According to PBEsol, Al2 Mn3 Nb1 (space group P4/mmm, tetragonal) (with the lattice vectors of HfAl2Mn3) (remark: doubtful: it relaxed to a cell whose proportions differ from the given one's by over 8%; without LO-TO splitting) has a highest optical phonon frequency at Γ of 318 cm^-1.
At the PBEsol level, CsLiZnF6 (space group P312) (remark: without LO-TO splitting) shows a highest optical phonon frequency at Γ of 458 cm^-1.
At the r2SCAN level, As4 Mg2 Pb1 Si1 (space group I-4, tetragonal) (remark: without LO-TO splitting) shows a highest optical phonon frequency at Γ of 377 cm^-1.
According to HSE06, Al3 As4 Ga2 P1 (space group Imm2, orthorhombic) (P = 0.5 GPa) (remark: without LO-TO splitting) has a highest optical phonon frequency at Γ of 431 cm^-1.
At the LDA level, Ba1 Bi2 S4 (space group R-3m, rhombohedral) (remark: without LO-TO splitting) shows a highest optical phonon frequency at Γ of 266 cm^-1.
According to r2SCAN+D3(BJ), Ca1 I6 Mg2 (space group C2/m, monoclinic) (remark: without LO-TO splitting) has a highest optical phonon frequency at Γ of 245 cm^-1.
When GeO2 (rutile-type, P42/mnm) is measured, the highest zone-centre phonon is 873 cm⁻¹ (300 K, micro-Raman spectroscopy). According to PBEsol, α-PbO2-type GeO2 (remark: without LO-TO splitting) has a highest optical phonon frequency at Γ of 784 cm^-1.
At the PBEsol level, Al2 In2 P3 Sb1 (space group R3m, rhombohedral) ((11-20) biaxial strain, ε = -1%) (remark: without LO-TO splitting) shows a highest optical phonon frequency at Γ of 435 cm^-1.
According to PBEsol, LiLuS2 (space group R-3m) (remark: without LO-TO splitting) has a highest optical phonon frequency at Γ of 291 cm^-1.
At the r2SCAN level, Ag2 Cs1 K1 Te2 (space group P-3m1, trigonal) (remark: without LO-TO splitting) shows a highest optical phonon frequency at Γ of 131 cm^-1.
At the r2SCAN level, BaCu2SiTe3Se (space group Cm) (remark: without LO-TO splitting) shows a highest optical phonon frequency at Γ of 393 cm^-1.
At the r2SCAN level, Ca1 La2 Te3 (space group P-3m1, trigonal) (remark: without LO-TO splitting) shows a highest optical phonon frequency at Γ of 165 cm^-1.
According to HSE06+D3, Ga2 S1 Te1 (space group P63mc, hexagonal) (P = 3 GPa) (remark: without LO-TO splitting) has a highest optical phonon frequency at Γ of 332 cm^-1.
At the PBEsol level, Al1 Ga1 In2 Se4 (space group C2, monoclinic) ((001) biaxial strain, ε = +3%) (remark: without LO-TO splitting) shows a highest optical phonon frequency at Γ of 354 cm^-1.
According to rigid-ion Morse (force field), Al2 Ge2 O8 Sr1 (space group P-3, trigonal) (remark: without LO-TO splitting) has a highest optical phonon frequency at Γ of 966 cm^-1.
At the rVV10 level, S1 Si1 (space group Cmc21, orthorhombic) (+3% biaxial (010) strain at constant perpendicular cell length) (remark: without LO-TO splitting) shows a highest optical phonon frequency at Γ of 542 cm^-1.
According to HSE06, Cu1 Gd1 O2 (space group P63/mmc, hexagonal) ((0001) biaxial strain, ε = -2%) (remark: without LO-TO splitting) has a highest optical phonon frequency at Γ of 726 cm^-1.
At the r2SCAN level, Mn1 Ti3 (space group Immm, orthorhombic) (remark: without LO-TO splitting) shows a highest optical phonon frequency at Γ of 282 cm^-1.
According to PET-OMat-S (machine-learned potential), SrCaPd2Zn (space group Imm2) (remark: without LO-TO splitting) has a highest optical phonon frequency at Γ of 182 cm^-1.
At the HSE06 level, Al3 Co2 Ni1 (space group P4/mmm, tetragonal) (remark: without LO-TO splitting) shows a highest optical phonon frequency at Γ of 416 cm^-1.
At the PET-OMAD-S (machine-learned potential) level, Pb7 Sn3 (space group C2/m, monoclinic) (+2% biaxial (001) strain at constant perpendicular cell length) (remark: without LO-TO splitting) shows a highest optical phonon frequency at Γ of 70 cm^-1.
According to HSE06, Rb2PtSe2 (space group Immm) (+1.2% biaxial strain in the (100) plane) (remark: without LO-TO splitting) has a highest optical phonon frequency at Γ of 219 cm^-1.
According to r2SCAN, Ni2 Ti1 (space group Fd-3m, cubic) ([001] axis strained uniaxially by -1.6%) (remark: without LO-TO splitting) has a highest optical phonon frequency at Γ of 417 cm^-1.
According to PET-OMat-S (machine-learned potential), Ag1 Cu1 Ge1 Pb1 S3 Se1 (space group P1, triclinic) (remark: without LO-TO splitting) has a highest optical phonon frequency at Γ of 358 cm^-1.
At the PBEsol level, In2SSe2 (space group Cm) (remark: without LO-TO splitting) shows a highest optical phonon frequency at Γ of 288 cm^-1.
According to HSE06, Ca1 Ni3 Sc2 (space group P4/mmm, tetragonal) (remark: without LO-TO splitting) has a highest optical phonon frequency at Γ of 248 cm^-1.
At the SevenNet-l3i5 (machine-learned potential) level, Ag1 Ba2 O4 (space group I4/mmm, tetragonal) (remark: without LO-TO splitting) shows a highest optical phonon frequency at Γ of 483 cm^-1.
According to PBEsol, Hf1 N3 Nb1 Ti1 (space group I4mm, tetragonal) (P = 4.5 GPa) (remark: without LO-TO splitting) has a highest optical phonon frequency at Γ of 647 cm^-1.
According to rVV10, V2STe3 (space group P-3m1) (remark: without LO-TO splitting) has a highest optical phonon frequency at Γ of 320 cm^-1.
According to PBEsol, Al1 N1 Zr2 (space group R-3m, rhombohedral) (remark: without LO-TO splitting) has a highest optical phonon frequency at Γ of 530 cm^-1.
At the HSE06 level, Pt1 V5 (space group Cmmm, orthorhombic) (remark: without LO-TO splitting) shows a highest optical phonon frequency at Γ of 313 cm^-1.
According to PBEsol, tetragonal perovskite SrHfO3 (+1.5% biaxial (110) strain at constant perpendicular cell length) (remark: without LO-TO splitting) has a highest optical phonon frequency at Γ of 786 cm^-1.